Calculated properties

- In5As2Sb3 (R3m, no. 160): PET-MAD-S 1.6 (machine-learned potential) softest optical mode frequency at q = 0 (negative if unstable) 26.52 cm⁻¹
- MgScAlHfO6 (R3, no. 146), with the lattice vectors of MgAlGaHfO6: MACE-MPA-0 (machine-learned potential) Hill-averaged shear modulus GH 95.19 GPa, Hill-averaged Young's modulus 247.3 GPa, single-crystal elastic constant C11 363.4 GPa, single-crystal elastic constant C12 164.5 GPa, single-crystal elastic constant C13 127.8 GPa, single-crystal elastic constant C33 294.7 GPa
- FePt5 (C2/m): PBEsol minimum distance from Fe to its nearest neighbors 2.680 Å, longest Fe bond length in the first coordination shell 2.739 Å
- CoAgCu2 (Pmm2, no. 25): SevenNet-0 (machine-learned potential) B0 120 GPa
- U2Fe3Sn (P63/mmc, no. 194): r2SCAN (remark: doubtful) D(E) averaged from about 0.4 eV below to about 0.4 eV above EF 1.159 states/eV per atom, DOS spin polarization near EF -37.51 %, maximum spin magnetic moment on a single atom 2.155 μB
- Fe6PtPdNi2 (P4mm, no. 99), -1.5% (001) biaxial strain: r2SCAN D(E) averaged from about 0.2 eV below to about 0.2 eV above EF 0.612 states/eV per atom, DOS spin polarization near EF -53.93 %, maximum spin magnetic moment on a single atom 3.046 μB
- MnPd (P4/mmm), +3% biaxial strain in the (001) plane: PBEsol (remark: not the ground state) average volume per atom 14.4 Å3/atom; vs experimental value: unstrained MnPd (P4/mmm): volume 14.84 Å³/atom (diffraction)
- indium monosulfide (Pnnm, no. 58), under +3.38% shear between [010] and [100]: HSE06 absorption edge at α = 10 μm⁻¹ 2.609 eV, R at 589 nm 26.33 %, index of refraction at 589 nm 3.108, imaginary part of the refractive index at 589 nm 0.000, index of refraction at 193 nm 1.860, imaginary part of the refractive index at 193 nm 2.030
- SrSn2NiF8 (P2/m, no. 10), with the lattice vectors of SrCo2NiF8: HISS me* 0.61 mₑ
- CaRh2O6 (P-31m): TM DOS spin polarization near EF -76.58 %, maximum spin magnetic moment on a single atom 0.942 μB
- SnPt2Se6 (C2/m, no. 12): r²SCAN+D3(BJ) average volume per atom 23.4 Å3/atom
- La4Au3Li (Pmm2): SevenNet-0 (machine-learned potential) B0 52 GPa
- Fe6GaSi (P-6m2): LDA calculated energy band gap 0.00 eV
- neptunium monophosphide (P63/mmc, no. 194): r²SCAN-L (remark: doubtful: it relaxed to a cell whose proportions differ from the given one's by over 8%) magnetic moment 2.00 μB per atom
- PbGe3Te4 (Pm-3m): TM formation energy per atom -0.08 eV per atom
- AgRhSi2 (P21/m, no. 11): PBEsol elastic-constant Debye temperature TD 267.0 K
- CO2-III (Cmce): LDA relative energy vs. the Pa-3 polymorph 9.94 meV atom⁻¹
- In3As2Sb (Immm), +3% biaxial strain in the (001) plane, other dimensions held: r2SCAN D(E) averaged from about 0.2 eV below to about 0.2 eV above EF 0.576 states/eV per atom, E(ε) − E(0) 18.36 meV atom⁻¹, mean in-plane normal stress in the tension-positive convention 3.629 GPa
- Pb4GeS5 (I4, no. 79): PBEsol formation energy per atom -0.49 eV per atom
- AlGa3P2As2 (Cm), at 2 GPa: HSE06@PBE calculated minimum vertical band gap 2.208 eV
- Zr6GaN (R-3, no. 148): MACE-MPA-0 (machine-learned potential) Hill-averaged shear modulus GH 30.60 GPa, Hill-averaged Young's modulus 83.97 GPa, single-crystal elastic constant C11 158.7 GPa, single-crystal elastic constant C12 85.11 GPa, single-crystal elastic constant C13 74.18 GPa, single-crystal elastic constant C33 202.4 GPa
- lithium niobite (LiNbO2): PBEsol (remark: doubtful) me* 1.69 mₑ
- Mo3GaC2 (P63/mmc, no. 194), with the lattice vectors of Cr3GaC2: PET-OMat-S (machine-learned potential) B0 523 GPa
- Au2Cu3NiBi2 (Amm2, no. 38): PBEsol softest optical mode frequency at q = 0 (negative if unstable) 22.47 cm⁻¹
- BaMnAs (P4/nmm, no. 129): r²SCAN+D3(BJ) D(E) averaged from about 0.2 eV below to about 0.2 eV above EF 0.657 states/eV per atom, DOS spin polarization near EF -0.51 %, maximum spin magnetic moment on a single atom 3.114 μB
- NbIrCo (P63/mmc): r²SCAN+rVV10 formation energy per atom -0.36 eV per atom
- YAu4Hg2 (I4/mmm, no. 139): PBEsol average volume per atom 20.0 Å3/atom
- TeS3O8 (C2, no. 5): HSE06 calculated energy band gap 3.71 eV
- MoPt3S8 (C2/m): LDA (remark: doubtful: it includes the strain energy of another functional's geometry) formation energy per atom -0.58 eV per atom
- Ti2PtNiGe2 (R3m, no. 160): HSE06 me* 1.56 mₑ
- InAl3SbAs3 (P1, no. 1): PET-OMat-S (machine-learned potential) elastic-constant Debye temperature TD 304.2 K
- TiVIr6 (P-6m2, no. 187): PBEsol single-crystal elastic constant C33 658.4 GPa, single-crystal elastic constant C44 161.2 GPa, Poisson's ratio (Voigt–Reuss–Hill average) 0.258, speed of sound (longitudinal, polycrystalline) 5.641 km s⁻¹, transverse wave speed cT in a polycrystalline solid 3.220 km s⁻¹, elastic-constant Debye temperature TD 443.6 K